Computed values

crystal	symmetry	case	theory	remark	result	expt.
monoclinic ZrO2	P21/c	(0 0 1) surface, d_slab = 7.8 Å	DFT (PBE)	-	ionization energy 7.11 eV	-
GaSb-I	-	-	DFT-LDA	-	shear modulus (Hill average) 32.47 GPa; Young's modulus (Hill average) 81.42 GPa; elastic constant C11 85.58 GPa; elastic constant C12 39.93 GPa; elastic constant C44 41.11 GPa; Poisson's ratio (Hill average) 0.254	shear modulus = 34.2 GPa (isotropic average of measured elastic constants), Young's modulus = 88 GPa (zincblende, isotropic polycrystal average), C11 = 88.5 GPa (cubic, 298 K), C12 = 40.3 GPa (at 298 K, from ultrasonic wave velocities), C44 = 43.2 GPa (cubic), Poisson's ratio = 0.3 (sphalerite)
Mo2Fe	Fmmm	(0 0 1) surface, d_slab = 12.9 Å	DFT (PBE)	-	density of states within about 0.2 eV of the Fermi level 0.885 states/eV per atom; spin polarisation near the Fermi level 6.92 %; largest spin moment on one atom 2.348 μB	-
MgZn3O4	R-3m	(11-20) surface, 7.6 Å film	PBE+D3	-	ionization energy 4.90 eV	-
ScMn2AlC	P4/mmm	-	r2SCAN meta-GGA	-	density 4.303 g/cm³; mean distance to the nearest neighbour 2.259 Å; mean distance from Mn to its 2 nearest neighbours 2.060 Å; mean distance from Sc to its 2 nearest neighbours 2.204 Å	-
CdZn3S3O	Amm2	-	SevenNet-l3i5 (machine-learned potential)	-	bulk modulus 62 GPa	-
body-centered cubic Au	-	(1 1 1) surface, d_slab = 16.2 Å	DFT-LDA	-	density of states within about 0.2 eV of the Fermi level 0.241 states/eV per atom	-
TaSi3C4	Cm	neutral Si vacancy (site 3 of 3), supercell of 24 atoms	GFN1-xTB (tight binding)	doubtful: a label or description may not fit the structure that was computed	density of states within about 0.4 eV of the Fermi level 0.491 states/eV per atom	-
ordered Ta0.5Nb0.5As2	Cm	-	MACE-MPA-0 (machine-learned potential)	-	volume 18.1 Å³/atom	-
RbKSn2O3	R-3m	-	PBE+D3(BJ)	-	hole mass (harmonic mean over directions) 0.203 m_e; shear modulus (Hill average) 18.96 GPa; Young's modulus (Hill average) 46.98 GPa; elastic constant C11 80.42 GPa; elastic constant C12 20.69 GPa; elastic constant C13 4.80 GPa	-
Nb2AlC MAX phase	P63/mmc	(11-20) surface, d_slab = 4.6 Å	DFT (PBEsol)	-	theoretical band gap 0.00 eV	bulk Nb2AlC (MAX phase, P63/mmc): band gap = 0 eV (a metal, no gap)
ZrTiSi2	Pmn21	-	DFT (PBEsol)	-	density of states within about 0.2 eV of the Fermi level 0.310 states/eV per atom	-
Al3PAs2	I-4m2	(1 0 0) surface, d_slab = 9.9 Å	DFT (PBEsol)	-	ionization energy 5.43 eV	-
β-LiPb	Pm-3m	neutral Pb vacancy, 32-atom supercell, Pb-rich conditions	DFT (PBE)	doubtful	defect formation energy 0.72 eV	-
Mg3SSe2	P3m1	(11-20) surface, d_slab = 4.1 Å	rSCAN	-	ionization energy 6.40 eV	-
SnBiSbTe4	R3m	neutral Te vacancy (next to 3 Bi), relative to the pure elements, supercell of 28 atoms	PET-MAD-S 1.6 (machine-learned potential)	doubtful: it includes the strain energy of another functional's geometry	defect formation energy 1.51 eV	-
alpha-PtO2	P-3m1	sheet, 4 layers	PBE0@PBE	-	ionization energy 8.50 eV	-
Hf2ZrTiSi4	Pm	Y substitutional on Hf (site 2 of 2), ε_biaxial = +4.5%, strain plane (001) in the ordered-cell basis, Y doping level 25%	DFT (PBEsol)	-	density of states within about 0.4 eV of the Fermi level 0.375 states/eV per atom	-
Zr3Si	P42/n	(1 0 0) surface, d_slab = 10.9 Å	r2SCAN meta-GGA	-	density of states within about 0.2 eV of the Fermi level 1.020 states/eV per atom	-
HfTiW4	F-43m	neutral Ti vacancy, 24-atom cell	r2SCAN meta-GGA	-	density of states within about 0.4 eV of the Fermi level 0.699 states/eV per atom	-
ordered Mg0.5Zn0.5O	P3m1	Cu substitutional on Zn (site 1 of 2), 1 out of 8	DFT (PBE)	-	lattice constant a 3.293 Å; lattice constant c 10.44 Å; mean distance from the doped site to its 4 nearest neighbours 2.013 Å; change in volume per atom -0.195 %	-
ordered AlP0.6As0.4	R3m	-	PET-OMAD-S+D3(BJ) (machine-learned potential)	-	energy of formation -0.44 eV/atom	-
ordered In0.5Al0.5N	I-42d	neutral Al on the In site, relative to the pure elements, supercell of 32 atoms	PBEsol+D3(BJ)	doubtful: it includes the strain energy of another functional's geometry	defect formation energy -2.60 eV	-
Ta5NbS4O4	Pm	-	DFT (PBE)	-	density of states within about 0.4 eV of the Fermi level 0.375 states/eV per atom	-
TaNbN2	P-6m2	(11-20) surface, 4.4 Å film	DFT (PBE)	-	work function 4.00 eV	-
RuCo3Si4	R3	Bi substitutional on Si (next to 5 Co, 2 Ru and 6 Si), x_Bi = 25%	DFT (PBEsol)	-	density of states within about 0.4 eV of the Fermi level 0.574 states/eV per atom; net spin moment of the cell 0.000 μB; largest spin moment on one atom 0.000 μB	-
SnGe2Te3	Cm	-	DFT (PBE)	-	energy of formation -0.15 eV/atom	-
InGaAlSb3	P1	neutral Ga on the In site (site 1 of 2), supercell of 24 atoms	r2SCAN meta-GGA	-	mean outward shift of the defect site's first shell of neighbours -0.118 Å; largest shift of a host atom 0.133 Å	-
ordered Zn0.5Cd0.5Te	Pm	-	SevenNet-0 (machine-learned potential)	-	energy of mixing from ZnTe and CdTe in the R3m structure 7.587 meV/atom	-
ordered Sc0.5In0.5N	R-3m	-2% in-plane biaxial strain, (0001)-oriented (pseudocubic {111})	DFT (PBE)	-	theoretical widest gap near the Fermi level 1.711 eV; theoretical gap between filled and empty levels 1.711 eV	-
HfSSe	P3m1	freestanding sheet, 3 layers thick	MS2	doubtful	electron affinity 5.10 eV	-
alpha-LiAlO2	-	(11-20) surface, d_slab = 5.6 Å	PBE0@PBE	-	ionization energy 7.64 eV	-